First-principles data

BaRhIrGa2 (I-4m2) by DFT-PBEsol => elastic tensor component C33 86.61 GPa, elastic tensor component C44 40.74 GPa, free-carrier plasma energy averaged over all directions 2.638 eV, Drude plasma frequency for light polarized in the basal plane 2.650 eV, ⟨ρλ⟩ (orientational average) 33.25 10⁻¹⁶ Ω m², basal-plane ρλ 35.15 10⁻¹⁶ Ω m²
KHI2 (P63/mmc) by DFT-PBEsol => elastic tensor component C33 17.95 GPa, elastic tensor component C44 0.92 GPa, ω_max(Γ) of the simulation cell 1353 cm^-1, Poisson's ratio from the Hill-averaged bulk and shear moduli 0.422, polycrystalline P-wave velocity 1.898 km/s, aggregate shear-wave velocity V_S 0.696 km/s
Ta₄Mo (R3̄m) by DFT-HSE06 => elastic tensor component C33 357.7 GPa, elastic tensor component C44 84.45 GPa, Poisson's ratio from the Hill-averaged bulk and shear moduli 0.339, polycrystalline P-wave velocity 4.553 km/s, aggregate shear-wave velocity V_S 2.250 km/s, Θ_D (elastic) 289.8 K
TaV3Si2C2 (P3m1) by DFT-PBEsol => elastic tensor component C33 332.1 GPa, elastic tensor component C44 196.9 GPa, Poisson's ratio from the Hill-averaged bulk and shear moduli 0.274, polycrystalline P-wave velocity 7.147 km/s, aggregate shear-wave velocity V_S 3.990 km/s, Θ_D (elastic) 582.9 K
ZrTaGaC (P3̄m1) by DFT-PBEsol => elastic tensor component C33 276.2 GPa, elastic tensor component C44 123.3 GPa, Poisson's ratio from the Hill-averaged bulk and shear moduli 0.229, polycrystalline P-wave velocity 5.744 km/s, aggregate shear-wave velocity V_S 3.406 km/s, Θ_D (elastic) 453.3 K
Ti₂NbC₂Si (P6̄m2) by DFT-PBEsol => elastic tensor component C33 343.3 GPa, elastic tensor component C44 168.5 GPa, Poisson's ratio from the Hill-averaged bulk and shear moduli 0.266, polycrystalline P-wave velocity 8.166 km/s, aggregate shear-wave velocity V_S 4.612 km/s, Θ_D (elastic) 666.4 K
IrNiSi₄ (R3̄m) by DFT-PBEsol => elastic tensor component C33 271.2 GPa, elastic tensor component C44 48.95 GPa, free-carrier plasma energy averaged over all directions 5.012 eV, Drude plasma frequency for light polarized in the basal plane 5.146 eV, c-axis Drude plasma frequency 4.733 eV, ⟨ρλ⟩ (orientational average) 16.89 10⁻¹⁶ Ω m²
LaRuCoB2 (I-4m2) by HSE12s => elastic tensor component C33 206.9 GPa, elastic tensor component C44 30.18 GPa, Poisson's ratio from the Hill-averaged bulk and shear moduli 0.272, polycrystalline P-wave velocity 5.516 km/s, aggregate shear-wave velocity V_S 3.085 km/s, Θ_D (elastic) 419.2 K
CsSrCO₃F (P6̄m2) by DFT-PBEsol => elastic tensor component C33 88.03 GPa, elastic tensor component C44 15.55 GPa, Poisson's ratio from the Hill-averaged bulk and shear moduli 0.305, polycrystalline P-wave velocity 4.311 km/s, aggregate shear-wave velocity V_S 2.284 km/s, Θ_D (elastic) 293.8 K
Te (P3₁21), under 1 GPa pressure by DFT-r2SCAN => elastic tensor component C33 74.24 GPa, elastic tensor component C44 33.28 GPa, Poisson's ratio from the Hill-averaged bulk and shear moduli 0.234, polycrystalline P-wave velocity 2.749 km/s, aggregate shear-wave velocity V_S 1.621 km/s, Θ_D (elastic) 164.9 K; vs experimental value: Te (P3121) at ambient pressure: C44 32.7 GPa (single crystal); Te (P3221) at ambient pressure: transverse speed of sound 1.41 km/s (polycrystal, 98% dense, ultrasonic pulse-echo); Te (hexagonal, P3121) at ambient pressure: Poisson's ratio 0.33, longitudinal speed of sound 2610 m/s (293 K); Te (trigonal, P3121) at ambient pressure: C33 72.2 GPa (adiabatic), Debye temperature 153 K
NbNi₂Si₃ (P4̄m2) by DFT-HSE06 => elastic tensor component C33 274.5 GPa, elastic tensor component C44 46.91 GPa, Poisson's ratio from the Hill-averaged bulk and shear moduli 0.338, polycrystalline P-wave velocity 6.755 km/s, aggregate shear-wave velocity V_S 3.345 km/s, Θ_D (elastic) 463.4 K
Mg2Pd3Zn (P4/mmm) by DFT-PBEsol => elastic tensor component C33 141.8 GPa, elastic tensor component C44 73.58 GPa, Poisson's ratio from the Hill-averaged bulk and shear moduli 0.322, polycrystalline P-wave velocity 4.798 km/s, aggregate shear-wave velocity V_S 2.458 km/s, Θ_D (elastic) 333.3 K
HfSnSe₂Te₂ (P3̄m1) by HSE06+D3(BJ) => elastic tensor component C33 53.15 GPa, elastic tensor component C44 17.75 GPa, Poisson's ratio from the Hill-averaged bulk and shear moduli 0.233
WCu₄Al₃ (I4/mmm) by DFT-PBEsol => elastic tensor component C33 194.2 GPa, elastic tensor component C44 112.4 GPa, Poisson's ratio from the Hill-averaged bulk and shear moduli 0.295, polycrystalline P-wave velocity 5.586 km/s, aggregate shear-wave velocity V_S 3.014 km/s, Θ_D (elastic) 425.7 K
SbGeSi₆ (R3) by DFT-PBEsol => elastic tensor component C33 135.1 GPa, elastic tensor component C44 43.90 GPa, Poisson's ratio from the Hill-averaged bulk and shear moduli 0.298, polycrystalline P-wave velocity 5.513 km/s, aggregate shear-wave velocity V_S 2.955 km/s, Θ_D (elastic) 363.7 K
CaY2SbN (P4/mmm) by DFT-PBEsol => elastic tensor component C33 137.9 GPa, elastic tensor component C44 48.29 GPa, free-carrier plasma energy averaged over all directions 4.552 eV, Drude plasma frequency for light polarized in the basal plane 4.501 eV, c-axis Drude plasma frequency 4.652 eV, ⟨ρλ⟩ (orientational average) 12.98 10⁻¹⁶ Ω m²
ZrTi₃Cu₄ (P4mm) by DFT-PBEsol => elastic tensor component C33 197.8 GPa, elastic tensor component C44 84.26 GPa, Poisson's ratio from the Hill-averaged bulk and shear moduli 0.307, polycrystalline P-wave velocity 5.670 km/s, aggregate shear-wave velocity V_S 2.993 km/s, Θ_D (elastic) 407.5 K
TiPtHg (P4/nmm) by DFT-PBEsol => elastic tensor component C33 131.3 GPa, elastic tensor component C44 47.39 GPa, Poisson's ratio from the Hill-averaged bulk and shear moduli 0.367, polycrystalline P-wave velocity 3.547 km/s, aggregate shear-wave velocity V_S 1.625 km/s, Θ_D (elastic) 210.9 K
Sc₂TiAlO (P4/mmm) by DFT-PBEsol => elastic tensor component C33 246.8 GPa, elastic tensor component C44 74.59 GPa, Poisson's ratio from the Hill-averaged bulk and shear moduli 0.257, polycrystalline P-wave velocity 7.505 km/s, aggregate shear-wave velocity V_S 4.293 km/s, Θ_D (elastic) 571.2 K
KLaTe₂ (R3̄m) by optB88-vdW => elastic tensor component C33 37.69 GPa, elastic tensor component C44 19.47 GPa, Poisson's ratio from the Hill-averaged bulk and shear moduli 0.241, polycrystalline P-wave velocity 3.273 km/s, aggregate shear-wave velocity V_S 1.912 km/s, Θ_D (elastic) 186.2 K
Zr₃ScV₄Ge₄ (I4mm) by DFT-PBEsol => elastic tensor component C33 298.4 GPa, elastic tensor component C44 98.29 GPa, Poisson's ratio from the Hill-averaged bulk and shear moduli 0.332, polycrystalline P-wave velocity 5.786 km/s, aggregate shear-wave velocity V_S 2.905 km/s, Θ_D (elastic) 381.5 K
Rb2SrSnTe4 (I-42m) by DFT-PBEsol => elastic tensor component C33 42.88 GPa, elastic tensor component C44 2.47 GPa, Poisson's ratio from the Hill-averaged bulk and shear moduli 0.361
Zr₃Ti₃Al₂Si (P6̄2m) by DFT-PBEsol => elastic tensor component C33 133.2 GPa, elastic tensor component C44 80.08 GPa, Poisson's ratio from the Hill-averaged bulk and shear moduli 0.310, polycrystalline P-wave velocity 6.184 km/s, aggregate shear-wave velocity V_S 3.244 km/s, Θ_D (elastic) 410.6 K
Te₂P₂Se (R3̄m) by rev-vdW-DF2 => elastic tensor component C33 43.36 GPa, elastic tensor component C44 19.82 GPa, Poisson's ratio from the Hill-averaged bulk and shear moduli 0.230
Mg3Pd3In (R-3m) by DFT-PBEsol => elastic tensor component C33 139.1 GPa, elastic tensor component C44 23.70 GPa, Poisson's ratio from the Hill-averaged bulk and shear moduli 0.363, polycrystalline P-wave velocity 4.424 km/s, aggregate shear-wave velocity V_S 2.050 km/s, Θ_D (elastic) 262.7 K
Ta2V2CN (P-3m1) by DFT-HSE06 => elastic tensor component C33 505.2 GPa, elastic tensor component C44 100.4 GPa, Poisson's ratio from the Hill-averaged bulk and shear moduli 0.278, polycrystalline P-wave velocity 6.295 km/s, aggregate shear-wave velocity V_S 3.489 km/s, Θ_D (elastic) 504.5 K
Y₂Sb (P4/nmm) by DFT-HSE06 => elastic tensor component C33 157.6 GPa, elastic tensor component C44 36.93 GPa, Poisson's ratio from the Hill-averaged bulk and shear moduli 0.242, polycrystalline P-wave velocity 4.488 km/s, aggregate shear-wave velocity V_S 2.617 km/s, Θ_D (elastic) 284.1 K
CuSiSbS (R3m) by DFT-PBEsol => elastic tensor component C33 147.2 GPa, elastic tensor component C44 26.54 GPa, Poisson's ratio from the Hill-averaged bulk and shear moduli 0.281, polycrystalline P-wave velocity 4.968 km/s, aggregate shear-wave velocity V_S 2.740 km/s, Θ_D (elastic) 328.0 K
MgB₂S₄ (I4/m) by DFT-PBEsol => elastic tensor component C33 175.8 GPa, elastic tensor component C44 15.34 GPa, Poisson's ratio from the Hill-averaged bulk and shear moduli 0.229, polycrystalline P-wave velocity 5.557 km/s, aggregate shear-wave velocity V_S 3.296 km/s, Θ_D (elastic) 424.3 K
Ba₃Hf₂PbO₉ (P3̄m1) by PBEsol0 => elastic tensor component C33 289.2 GPa, elastic tensor component C44 103.4 GPa, Poisson's ratio from the Hill-averaged bulk and shear moduli 0.258, polycrystalline P-wave velocity 5.912 km/s, aggregate shear-wave velocity V_S 3.378 km/s, Θ_D (elastic) 458.7 K
Mg5PdZn (P4/mmm) by DFT-PBEsol => elastic tensor component C33 65.42 GPa, elastic tensor component C44 41.62 GPa, Poisson's ratio from the Hill-averaged bulk and shear moduli 0.269, polycrystalline P-wave velocity 5.047 km/s, aggregate shear-wave velocity V_S 2.840 km/s, Θ_D (elastic) 347.7 K
Na₂CdZnP₂ (P6̄m2) by DFT-PBEsol => elastic tensor component C33 29.94 GPa, elastic tensor component C44 15.70 GPa, Poisson's ratio from the Hill-averaged bulk and shear moduli 0.253, polycrystalline P-wave velocity 4.355 km/s, aggregate shear-wave velocity V_S 2.506 km/s, Θ_D (elastic) 299.5 K